| formula | symmetry | case | theory | remark | result | measured |
|---|---|---|---|---|---|---|
| hexagonal Rb2MnF6 | - | spins alternating (0001) planes | PBEsol | - | calculated lowest direct bandgap 2.563 eV | - |
| Ba2BiTaO6 | Amm2 | - | PBEsol | - | calculated lowest direct bandgap 1.056 eV | Ba2BiTaO6 (R-3): band gap 3.2 eV (film, 40 nm, optical absorption) |
| BaSrHfS4 | P21/m | - | PBEsol0 | - | calculated lowest direct bandgap 4.057 eV | - |
| ordered Sr0.5Ca0.5F2 | P4/mmm | -2% biaxial strain in the (001) plane | DD-RSH-CAM | - | calculated lowest direct bandgap 13.27 eV | - |
| ordered GeS0.5Te0.5 | Pmc21 | - | HLE17 | - | calculated lowest direct bandgap 1.076 eV | - |
| Cs3RhCl6 | R-3 | - | AM05 | - | calculated lowest direct bandgap 1.781 eV | - |
| CsNa2TaSe3O | Cm | at 1 GPa | HSE06 | - | calculated lowest direct bandgap 3.504 eV; hole eff. mass (directional harmonic avg.) 1.071 m0 | - |
| Na2TeO4 | Cmcm | - | LDA | - | calculated lowest direct bandgap 2.114 eV | - |
| BaSrY2O5 | P-1 | +1.5% biaxial strain in the (001) plane | r2SCAN | - | calculated lowest direct bandgap 3.748 eV | - |
| ZnLuAlSe4 | I-4 | at 2 GPa | LDA | - | calculated lowest direct bandgap 1.841 eV | - |
| La3Y2LuO9 | P3m1 | -0.75% biaxial strain in the (10-10) plane | HSE06 | - | calculated lowest direct bandgap 5.069 eV | - |
| AgAuIn2S4 | P2221 | - | HSE06 | - | calculated lowest direct bandgap 0.803 eV; hole eff. mass (directional harmonic avg.) 0.297 m0 | - |
| C6N4 | P21/c | at 6 GPa | HSE03 | - | calculated lowest direct bandgap 2.393 eV | - |
| Ag5NO4Se | P4/nmm | - | HSE06 | - | calculated lowest direct bandgap 1.631 eV | - |
| Ag4SiGeS6 | P1 | -2% uniaxial strain along [100] | HSE06 | - | calculated lowest direct bandgap 2.123 eV | - |
| Al2PoTe2 | Imm2 | - | HSEsol | - | calculated lowest direct bandgap 1.233 eV; hole eff. mass (directional harmonic avg.) 0.550 m0 | - |
| NaAg3HfTe4 | P-43m | - | MS2 | - | calculated lowest direct bandgap 2.202 eV | - |
| Mg2ZnAs2 | Ibam | +1.5% uniaxial strain along [001] | r2SCAN | doubtful: the gap is so narrow that the bands may be crossed or inverted | calculated lowest direct bandgap 0.118 eV | - |
| ordered BaAl1.5In0.5O4 | P3 | - | HSE06 | - | calculated lowest direct bandgap 4.708 eV | - |
| MgPbSn2Se4 | P2/m | +5.4% shear strain between [100] and [010] | r²SCAN0 | - | calculated lowest direct bandgap 0.337 eV | - |
| Cd3Be5S4Se4 | P3m1 | at 16 GPa | TASK | - | calculated lowest direct bandgap 1.363 eV | - |
| Cu2HgSiSSe3 | Cm | - | LMBJ | - | calculated lowest direct bandgap 0.631 eV | - |
| Ga2AlB2As5 | Cm | +1% biaxial strain in the (010) plane | B3PW91 | - | calculated lowest direct bandgap 1.567 eV | - |
| SiO2 | P6322 | -2.4% uniaxial strain along [11-20], other dimensions held | DSH | - | calculated lowest direct bandgap 10.64 eV; median energy of optical transitions 19.24 eV | unstrained SiO2 (P42/mnm): optical gap 8.75 eV (single crystal, 290 K, optical absorption threshold) |
| vacancy-ordered double perovskite Cs2TeBr6 | Fm-3m | - | HSE06 | - | calculated lowest direct bandgap 3.026 eV; hole eff. mass (directional harmonic avg.) 1.865 m0 | - |
| Pd3Nb2S8 | P-3m1 | - | B1WC | - | calculated lowest direct bandgap 2.342 eV | - |
| Cd2Hg4Se3S3 | P1 | +2% biaxial strain in the (010) plane, other dimensions held | HSE06 | - | calculated lowest direct bandgap 0.532 eV; strain energy per atom 8.147 meV atom⁻¹; average of the two in-plane principal stresses (tension taken as positive) 2.474 GPa | - |
| CaInCl3 | R3m | - | DD-RSH-CAM | - | calculated lowest direct bandgap 6.040 eV | - |
| SrMgS2O8 | R-3 | - | DD-r²SCANH | - | calculated lowest direct bandgap 10.63 eV | - |
| CuAg3Cd2Ge2S2Te6 | P1 | - | HSE06 | - | calculated lowest direct bandgap 0.712 eV | - |
| ZrMoWO8 | Cm | +1.5% uniaxial strain along [010], other dimensions held | GW (G0W0 from HSE06) | - | calculated lowest direct bandgap 5.033 eV | - |
| PbTi3O7 | P21/m | -3% uniaxial strain along [100] | HSE06 | - | calculated lowest direct bandgap 3.629 eV | - |